First-principles data

formula & space group & case & theory & remark & result & experiment \\
\hline
Al$_{8}$Mn$_{4}$Sc & #139 & +0.5% uniaxial strain along [100] & PBEsol & - & unit-cell parameter c 4.867 angstrom; ρ$_{calc}$ 4.378 g cm⁻³; nearest-neighbor distance averaged over all atoms 2.541 angstrom; min. Al–1NN distance 2.496 angstrom; longest Al–X distance (X = first-shell neighbor) 3.142 angstrom; strain averaged over the two transverse directions -0.090 % & unstrained Al8Mn4Sc (I4/mmm): a = 8.773, c = 5.063 Å (diffraction) \\
ScNi5 & P6/mmm & +1.2% biaxial strain in the (10-10) plane & PBE & - & unit-cell parameter c 4.011 angstrom; ρ$_{calc}$ 7.157 g cm⁻³; nearest-neighbor distance averaged over all atoms 2.442 angstrom; min. Ni–1NN distance 2.365 angstrom; longest Ni–X distance (X = first-shell neighbor) 2.434 angstrom; strain component in the direction normal to (10$\bar{1}$0) -0.924 % & unstrained ScNi5 (P6/mmm): a = 4.69, c = 3.887 Å (diffraction) \\
NiRu$_{6}$Mo$_{3}$ & #156 & +1.5% uniaxial strain along [1-100] & PBEsol & - & unit-cell parameter c 21.47 angstrom; ρ$_{calc}$ 11.47 g cm⁻³; nearest-neighbor distance averaged over all atoms 2.614 angstrom; min. Ru–1NN distance 2.533 angstrom; longest Ru–X distance (X = first-shell neighbor) 2.739 angstrom; strain averaged over the two transverse directions -0.477 % & - \\
Cs2Zn3ZrF12 & R-3m & +1.2% biaxial strain in the (0001) plane & r2SCAN & doubtful & unit-cell parameter c 19.15 angstrom; longest Zn–X distance (X = first-shell neighbor) 2.141 angstrom & - \\
BiSb$_{3}$Te$_{6}$ & #160 & -0.75% biaxial strain in the (0001) plane & PBE+D3(BJ) & - & unit-cell parameter c 60.44 angstrom; ρ$_{calc}$ 7.000 g cm⁻³; nearest-neighbor distance averaged over all atoms 3.042 angstrom; min. Bi–1NN distance 3.053 angstrom; longest Bi–X distance (X = first-shell neighbor) 3.225 angstrom; strain component in the direction normal to (0001) 0.842 % & - \\
GaIn$_{4}$P$_{2}$Sb$_{3}$ & #160 & +2.4% uniaxial strain along [0001] & PBE & - & unit-cell parameter c 55.76 angstrom; ρ$_{calc}$ 5.050 g cm⁻³; nearest-neighbor distance averaged over all atoms 2.670 angstrom; min. Ga–1NN distance 2.411 angstrom; longest Ga–X distance (X = first-shell neighbor) 2.411 angstrom & - \\
NbAlSr$_{2}$O$_{6}$ & #123 & -2% biaxial strain in the (100) plane & r2SCAN & - & unit-cell parameter c 7.636 angstrom; ρ$_{calc}$ 5.551 g cm⁻³; nearest-neighbor distance averaged over all atoms 2.052 angstrom; min. O–1NN distance 1.888 angstrom; longest O–X distance (X = first-shell neighbor) 1.989 angstrom; strain component in the direction normal to (100) 1.204 % & - \\
Sn3Si2GeO12 & P2 & at 10 GPa & PBE & doubtful & unit-cell parameter c 7.665 angstrom & - \\
Zr$_{4}$HfCN$_{4}$ & #166 & +2% biaxial strain in the (11-20) plane & LDA & - & unit-cell parameter c 40.13 angstrom; ρ$_{calc}$ 8.435 g cm⁻³; nearest-neighbor distance averaged over all atoms 2.265 angstrom; min. Zr–1NN distance 2.267 angstrom; longest Zr–X distance (X = first-shell neighbor) 2.356 angstrom; strain component in the direction normal to (11$\bar{2}$0) -1.278 % & - \\
delafossite PdCoO2 & R-3m & - & PBE & doubtful & unit-cell parameter c 17.85 angstrom; mean distance d$_{avg}$ of the 2 nearest atoms from the Pd site 2.012 angstrom & a = 2.83, c = 17.743 Å (delafossite) \\
Cu3TaSe3S & R3m & +1% biaxial strain in the (11-20) plane & PBEsol & - & unit-cell parameter c 9.899 angstrom; ρ$_{calc}$ 6.108 g cm⁻³; nearest-neighbor distance averaged over all atoms 2.356 angstrom; min. S–1NN distance 2.304 angstrom; longest S–X distance (X = first-shell neighbor) 2.311 angstrom; strain component in the direction normal to (11$\bar{2}$0) -0.628 % & - \\
Ru2B3 & P63/mmc & +2% biaxial strain in the (10-10) plane & r2SCAN & - & unit-cell parameter c 13.04 angstrom; ρ$_{calc}$ 8.111 g cm⁻³; nearest-neighbor distance averaged over all atoms 2.059 angstrom; min. B–1NN distance 1.853 angstrom; longest B–X distance (X = first-shell neighbor) 2.221 angstrom; strain component in the direction normal to (10$\bar{1}$0) -1.498 % & unstrained Ru2B3 (hexagonal, P63/mmc): a = 2.905, c = 12.81 Å, density = 8.32 g/cm³ (theoretical density) \\